| Formula | Space group | Case | Method | Remark | Result | experimental value |
|---|---|---|---|---|---|---|
| GeSi$_{10}$C | P3m1, no. 156 | (0001)-plane biaxial strain: -1% | MACE-MPA-0 (machine-learned potential) | - | lowest zone-centre optic mode frequency (negative when imaginary) 58.34 cm-1 | - |
| In$_5$GaP$_6$ | C222, no. 21 | - | DFT (r2SCAN) | - | theoretical band-gap energy 1.16 eV | - |
| HfZrNbTe6 | P3m1 | +1.6% biaxial strain in the (0001) plane | rVV10 | without LO-TO splitting | highest optical phonon frequency at Γ 215 cm-1 | - |
| Te$_2$AsPCl$_2$ | Pm, no. 6 | - | HSE06+D3 | - | theoretical band-gap energy 1.48 eV | - |
| ZrVNb$_2$N$_4$ | Pmm2, no. 25 | keeping the ZrTaNb$_2$N$_4$ lattice | DFT (r2SCAN) | - | electron-phonon resistivity at 300 K 78.4 μΩ cm | - |
| rock-salt GaTe | Fm-3m | -1% uniaxial strain along [111] | DFT (LDA) | - | atomic volume 24.2 Å³/atom | unstrained GaTe (C2/m): volume 29.94 Å³/atom (diffraction) |
| AgCdInS$_3$ | Cm, no. 8 | - | DFT (PBEsol) | without LO-TO splitting | highest optical phonon frequency at Γ 329 cm-1 | - |
| CaLa | P-3m1, no. 164 | - | hybrid DFT (HSE06) | - | theoretical band-gap energy 0.00 eV | - |
| LuNaSSe | R-3m | - | DFT (PBEsol) | - | direction-averaged hole mass m$_h$ (harmonic mean) 1.211 m_e; G$_{VRH}$ 11.17 GPa; aggregate Young's modulus Y (VRH) 31.22 GPa; elastic constant C$_{11}$ 67.98 GPa; elastic constant C$_{12}$ 54.49 GPa | - |
| PtZn2 | P-3m1 | - | DFT (PBEsol) | - | atomic volume 14.3 Å³/atom | - |
| SrBe$_2$P$_2$ | P-3m1, no. 164 | - | DFT (PBEsol) | without LO-TO splitting | highest optical phonon frequency at Γ 518 cm-1 | - |
| Hf$_2$ZrTi$_3$N$_6$ | C2/m, no. 12 | - | MS1 | - | density of states within about 0.4 eV of the Fermi energy 0.380 states/eV per atom | - |
| GaBP$_2$ | P3m1, no. 156 | (0001)-plane biaxial strain: +3% | hybrid DFT (HSE06) | - | lowest zone-centre optic mode frequency (negative when imaginary) 74.80 cm-1 | - |
| Sr2Ir2AlSi | P4mm | -1.5% biaxial strain in the (001) plane | DFT (PBEsol) | - | density of states within about 0.2 eV of the Fermi energy 0.529 states/eV per atom; strain energy 6.287 meV/atom; mean biaxial stress (tension positive) -2.886 GPa | - |
| MgCd3S2Se2 | R3m | -2% biaxial strain in the (0001) plane | DFT (PBEsol) | - | lowest zone-centre optic mode frequency (negative when imaginary) 53.34 cm-1 | - |
| ordered In$_{0.8}$Ga$_{0.2}$P$_{0.2}$As$_{0.8}$ | R3m, no. 160 | (0001)-plane biaxial strain: +4.5% | PET-OMat-S (machine-learned potential) | - | lowest zone-centre optic mode frequency (negative when imaginary) 33.95 cm-1 | - |